First-principles data

r²SCAN run on ScInGaN3 [P3m1], (11-20) surface, 7.9 Å film finished: E_vac − EF = 4.38 eV
PET-OMAD-S (machine-learned potential) run on Nb2WCN2 [P3m1] finished: ΔHf = -0.90 eV atom⁻¹
rVV10 run on monoclinic Nb1 Pd1 Se6 Ta1 [Cm] finished: electronic density of states near the Fermi level (within about 0.2 eV) = 0.194 states/eV per atom
LDA run on α-GeSe, sheet, 2-layer-thick film finished: EA = 3.82 eV [measured: GeSe (Pnma): electron affinity = 4.27 eV (ionisation energy less the band gap)]
PBE run on PbGeC2 [P-4m2], neutral H interstitial, 32-atom cell finished: total spin magnetic moment of the cell = 0.905 μB, maximum local spin moment = 0.227 μB
SevenNet-0 (machine-learned potential) run on PdCu3 [P4/mmm], neutral Pd vacancy, under -2% of biaxial strain in the (001) plane, 32-atom cell, Pd-rich finished: E_f = 1.17 eV
PBEsol0 run on tetragonal Pb2 S2 Se1 Sn1 [I4mm] finished: theoretical band-gap energy = 1.64 eV
rev-vdW-DF2 run on hexagonal Se1 Te1 W1 [P-6m2], Te_W^0 (next to 6 Se), 36 atoms per supercell finished: mean outward NN displacement Δr around the defect = 0.221 angstrom, largest displacement of a host atom = 0.284 angstrom
PBE run on hexagonal N1 Zr1 [P63/mmc], V_N^0, 36 atoms per supercell finished: mean outward NN displacement Δr around the defect = 0.043 angstrom, largest displacement of a host atom = 0.086 angstrom
r2SCAN+rVV10 run on BiI3-type FeCl3, sheet, 2-layer-thick film (remark: not the ground state) finished: E_vac − E_VBM = 7.88 eV
revPBE+D3(BJ) run on tetragonal Li6 O4 Zn1 [P42/nmc], Ga_Zn, 1-in-4 replacement (remark: doubtful: it includes the strain energy of another functional's geometry) finished: substitution energy E_sub = 1.32 eV
r²SCAN run on PtCuAl4 [R-3m], neutral Pt-on-Al antisite (10-fold site), 24-atom cell finished: mean outward NN displacement Δr around the defect = -0.020 angstrom, largest displacement of a host atom = 0.124 angstrom
r²SCAN run on rhombohedral C1 N1 Zr3 [R-3], C_i^0, relative to the pure elements, supercell of 30 atoms finished: E_f = -1.71 eV
MACE-MPA-0+D3(BJ) (machine-learned potential) run on (11-20)-oriented rhombohedral Ag1 Bi1 S2 surface [R-3m], film 6.0 angstroms in thickness finished: surface formation energy = 0.80 J m-2
EAM (force field) run on (11-20)-oriented hexagonal Ag1 Co1 surface [P-6m2], film 4.0 angstroms in thickness finished: surface formation energy = 1.41 J m-2
PBE0 run on monoclinic ordered Sn0.25Ge0.5Si0.25O2 [P2], V_O^0 (site 4 of 4), 24 atoms per supercell finished: theoretical widest gap in the density of states around EF = 3.609 eV, theoretical occupied-unoccupied gap = 3.609 eV
HSE06 run on (100)-oriented tetragonal Mg1 Nb1 O6 Ta1 surface [P-421m], film 9.5 angstroms in thickness finished: theoretical band-gap energy = 4.39 eV
PW91 run on (001)-oriented monoclinic Ge1 Si1 Ti1 surface [C2/c], film 8.7 angstroms in thickness finished: electronic density of states near the Fermi level (within about 0.2 eV) = 0.777 states/eV per atom
PBE run on (100)-oriented orthorhombic ordered PtGe0.5Si0.5 surface [Pmma], film 7.5 angstroms in thickness finished: E_vac − EF = 4.92 eV
HSE06 run on (110)-oriented tetragonal ordered Sc0.5Al0.5N surface [P4/mmm], film 12.9 angstroms in thickness finished: theoretical minimum direct band gap = 2.363 eV
PBE0 run on zinc-blende InSb [F-43m] finished: theoretical widest gap in the density of states around EF = 0.930 eV, theoretical occupied-unoccupied gap = 0.930 eV [measured: band gap = 0.18 eV (cubic, 300 K)]
PBEsol run on tetragonal Li1 O2 Ti1 [I41/amd] finished: ΔHf = -2.76 eV atom⁻¹
r²SCAN run on orthorhombic Ge2 O8 Si1 Zr1 [Cmmm] finished: ΔHf = -2.48 eV atom⁻¹
PET-OMAD-S (machine-learned potential) run on trigonal Mo1 N2 Ti1 [P-3m1] finished: average volume per atom = 9.6 Å3/atom